First-principles data

## TlNaCl2 (space group R-3m)
PBE results
volume: 28.6 Å³ per atom

## ordered Al0.125In0.125Ga0.75Sb (space group F-43m), +1% (110) biaxial strain
r2SCAN results
volume: 30.1 Å³ per atom

## ordered Si0.5Ge0.125Sn0.375 (space group Cm), -3% (001) biaxial strain
PBEsol results
volume: 24.5 Å³ per atom

## VNb2CN2 (space group P3m1)
PET-OMAD-S (machine-learned potential) results
volume: 10.0 Å³ per atom

## SeO2 (selenious anhydride) (space group Pmc2_1)
PBE+D3(BJ) results
volume: 14.7 Å³ per atom
observed: SeO2 (P42/mbc): volume 14.65 Å³/atom (173 K, diffraction)

## ordered MoS1.5Se0.5 (space group P3m1)
PBE+D3(BJ) results
volume: 17.8 Å³ per atom

## ordered Sn0.75Si0.25C (space group P-43m), +1% (001) biaxial strain
RPBE results
volume: 15.4 Å³ per atom

## 3C-aluminium nitride
MEAM (force field) results
volume: 10.4 Å³ per atom
observed: AlN (P63mc): volume 10.43 Å³/atom (diffraction)

## Au2NiAg (space group F-43m)
PBEsol results
volume: 15.4 Å³ per atom

## V2NbN3 (space group P-6), +2.25% biaxial strain in the (0001) plane
rSCAN results
volume: 10.4 Å³ per atom

## LaFeGe3 (space group I4mm)
rev-vdW-DF2 results
volume: 19.5 Å³ per atom
observed: volume 19.01 Å³/atom (295 K, diffraction)

## Li2AuGe (space group F-43m), at 1.5 GPa
PET-OMat-S (machine-learned potential) results
volume: 14.9 Å³ per atom
observed: Li2AuGe (F-43m) at ambient pressure: volume 14.68 Å³/atom (diffraction)

## LiMg2Tl (space group Fm-3m)
PET-OMat-S (machine-learned potential) results
volume: 21.3 Å³ per atom
observed: volume 19.97 Å³/atom (diffraction)

## ordered Hf0.2Zr0.8O2 (space group R-3m), at 9 GPa
PBE results
volume: 10.7 Å³ per atom

## Rb2PbSnIBr5 (space group Pmmm)
revPBE+D3(BJ) results
volume: 41.9 Å³ per atom

## LiV2O4 spinel, -1.5% (001) biaxial strain
PBEsol results
volume: 9.5 Å³ per atom
observed: unstrained LiV2O4 (Fd-3m): volume 10.00 Å³/atom (295 K, diffraction)

## LaYCr2O6 (space group R3)
PET-OMat-S (machine-learned potential) results
volume: 12.0 Å³ per atom

## In4N2PSb (space group Cm), -1% biaxial strain in the (001) plane
r2SCAN results
volume: 22.0 Å³ per atom

## Sn2GeSi (space group Cm)
PBE+D3 results
volume: 23.0 Å³ per atom

## γ-TiAl (space group P4/mmm), at 9 GPa
PBE results
volume: 15.1 Å³ per atom

## Al2SeS (space group P-6m2), +2.25% biaxial strain in the (0001) plane
revPBE+D3(BJ) results
volume: 22.6 Å³ per atom

## cubic barium zirconium oxide, under uniaxial strain of +1% in the [111] direction
RPBE results
volume: 15.5 Å³ per atom
observed: unstrained BaZrO3 (Pm-3m): volume 14.73 Å³/atom (diffraction)

## Ga2NP (space group P3m1), at 1.5 GPa
LDA results
volume: 14.9 Å³ per atom

## Ti3CN2 (space group P21/m)
LDA results
volume: 9.3 Å³ per atom

## Cr2MoN3 (space group P-62m), P-62m ordering, 50% unlike pairs
PBE results
volume: 8.8 Å³ per atom

## KBiS2 (potassium bismuth disulfide) (space group R-3m)
r2SCAN results
volume: 27.3 Å³ per atom
observed: volume 27.18 Å³/atom (293 K, diffraction)

## In2BAlN4 (space group I-4), +2% (001) biaxial strain
PBEsol results
volume: 11.3 Å³ per atom

## ordered PtCd0.5Zn0.5 (space group P4/mmm)
LDA results
volume: 14.8 Å³ per atom
observed: volume 15.22 Å³/atom (diffraction)

## Ag3As (trisilver arsenide) (space group P6_3/mmc)
rSCAN results
volume: 18.9 Å³ per atom

## ordered MoS0.5SeTe0.5 (space group Cm)
r²SCAN+D3(BJ) results
volume: 20.9 Å³ per atom

## ordered Ge0.8Si0.2 (space group Imma), -2.25% (010) biaxial strain
PBE results
volume: 22.4 Å³ per atom

## Al3Cu5 (space group P2/m)
PBE results
volume: 12.9 Å³ per atom